Calculated properties

Task: estimate the r²SCAN result for Nb3AlSi2Sb3 (Pmmn).
Answer: net spin moment 0.00 μ_B/atom

Task: estimate the r²SCAN result for NbPtAl (P-62m).
Answer: mass density 10.59 g/cc, cohesive energy per atom 5.96 eV per atom and DOS(E_F) 0.423 per eV per atom

Q: What does r²SCAN give for La3Ge2(10-11) (R-3, rhombohedral)?
A: The WF is 2.73 eV.

Task: estimate the r²SCAN result for SrNaHO (P4/nmm, tetragonal).
Answer: mass density 3.32 g/cc, energy relative to the most stable decomposition products 30 meV atom⁻¹ and cohesive energy per atom 3.61 eV per atom

Task: estimate the r²SCAN result for Al2Ru3Sc(010) (Cmmm, orthorhombic) (remark: on (010), next to Ru and Sc).
Answer: dissociation barrier of adsorbed N2 (r2SCAN) 1.25 eV and r2SCAN TS energy for N2 dissociation relative to the gas-phase molecule and clean surface -0.28 eV

Task: estimate the DD-r2SCANH with spin-orbit coupling result for ScCuS2 (P-3m1, trigonal).
Answer: theoretical band-gap energy 2.71 eV
In the lab, ScCuS2 (P3m1) shows a band gap of 1.8 eV (optical absorption).

Task: estimate the r2SCAN+rVV10 result for InAsSe3 (P2_1/m, monoclinic).
Answer: ΔH_f -0.41 eV per atom

Task: estimate the r2SCAN+D4 result for alpha-V2O5 (Pmmn, orthorhombic).
Answer: net spin moment 0.00 μ_B/atom

Q: What does r²SCAN give for AgS3O10(100) (C2/c, monoclinic) (on: cation)?
A: The H2O adsorption energy at a metal or metalloid cation site is -0.68 eV.

Q: What does r2SCAN+rVV10 give for Al2Mg5Te4Se4 (I-4m2, tetragonal)?
A: The incompressibility is 35 GPa.

Q: What does r²SCAN give for Ca2MgGeO (Imma)?
A: The net spin moment is 0.00 μ_B/atom.

Task: estimate the r2SCAN+rVV10 result for Pd4SbTe6I (P3m1, trigonal).
Answer: incompressibility 44 GPa

Q: What does r2SCAN+rVV10 give for La2RbTe3 (P6_3/mmc, hexagonal)?
A: The volume per atom is 37.9 Å^3/atom.

Q: What does r2SCAN+rVV10 give for Al4Sb3As(010) (Pmn2_1, orthorhombic)?
A: The surface energy is 0.71 J m⁻².

Task: estimate the r²SCAN result for Hf3Sc6Ag2Sr6Ba6Li4O24Te6 (F222, orthorhombic).
Answer: net spin moment 0.00 μ_B/atom

Q: What does r²SCAN give for Hf4N5 (R-3m, rhombohedral)?
A: The ΔH_f is -1.80 eV per atom.

Q: What does HSE give for NaLa3GeS3 (I4132)?
A: The theoretical band-gap energy is 0.16 eV.

Q: What does r2SCAN+U+rVV10 give for MoWO6 (P2_1, monoclinic)?
A: The incompressibility is 49 GPa.

Task: estimate the r2SCANh result for TaGaO4 (I4_1md, tetragonal).
Answer: volume per atom 10.8 Å^3/atom

Q: What does r2SCAN+rVV10 give for Be2MgCaTe4 (I-4, tetragonal)?
A: The ΔH_f is -0.81 eV per atom.

Q: What does HSE give for TlGa3(BO3)4 (R-3c)?
A: The theoretical band-gap energy is 4.57 eV.

Q: What does r²SCAN give for MoVLiO6(001) (P-1, triclinic)?
A: The surface energy is 0.31 J m⁻².

Q: What does r2SCAN+rVV10 give for a neutral S vacancy in Sr5Te2S3 (P-3m1) (S-rich)?
A: The defect formation energy is 5.38 eV.

Q: What does r²SCAN give for Pt3CuO4(201) (Cmmm, orthorhombic) (slab: large)?
A: The *H2O adsorption energy ΔE from r2SCAN is -1.24 eV, the *NH3 adsorption energy ΔE from r2SCAN is -2.02 eV and the adsorption energy of H2O relative to that of NH3 at the r²SCAN level is 0.78 eV.

Task: estimate the r2SCAN+rVV10 result for Ni5BiS4 (P4/mmm, tetragonal).
Answer: incompressibility 125 GPa

Q: What does r2SCAN+rVV10 give for InBaNaS3 (Cmcm, orthorhombic)?
A: The mass density is 4.37 g/cc and the cohesive energy per atom is 3.93 eV per atom.

Q: What does r²SCAN give for a neutral Cu vacancy in Ga2CuRh3 (P-3m1, trigonal)?
A: The change in total cell magnetization due to one vacancy is 0.00 μB.

Task: estimate the r²SCAN result for PbSiC2 (R3m, rhombohedral).
Answer: volume per atom 14.1 Å^3/atom

Task: estimate the r²SCAN result for anatase (TiO2).
Answer: net spin moment 0.00 μ_B/atom

Q: What does r²SCAN give for PdRb2GeO4(011) (P2_1, monoclinic) (remark: may be polar)?
A: The surface energy is 0.54 J m⁻².

Q: What does r2SCAN+rVV10 give for Ra5PS3 (Cm, monoclinic)?
A: The maximum local magnetic moment is 0.04 μB, the net magnetization is 0.00 T and the modulus of the electron spin polarization P(E_F) is 0.00 %.

Q: What does r²SCAN give for FeNiGa (P-3m1)?
A: The ΔH_f is -0.20 eV per atom.